Calculated properties

Ni in Fm-3m; PBEsol; elastic Debye temperature θD 513.7 K [observed: Debye temperature = 450 K (fcc)]
Sn2Si3Ge5 in Imm2; GFN1-xTB (tight binding); elastic Debye temperature θD 302.4 K
Be3ZnSSe3 in R3m; PBE; elastic Debye temperature θD 419.4 K
wurtzite aluminum antimonide; PBE+D3; elastic Debye temperature θD 283.1 K [observed: AlSb (zincblende, F-43m): Debye temperature = 292 K (300 K)]
YZn in R3̄m, rhombohedral; PET-OMAD-S (machine-learned potential); elastic Debye temperature θD 193.7 K [observed: YZn (Pm-3m): Debye temperature = 307 K (from the elastic constants, on a single crystal)]
InGaAl₂O₆ in R3, rhombohedral; PBEsol; elastic Debye temperature θD 652.1 K
AlGa₂N₃ in Imm2, orthorhombic; MACE-MPA-0+D3(BJ) (machine-learned potential); elastic Debye temperature θD 658.8 K
CdP4 in P21/c; r2SCAN; elastic Debye temperature θD 353.3 K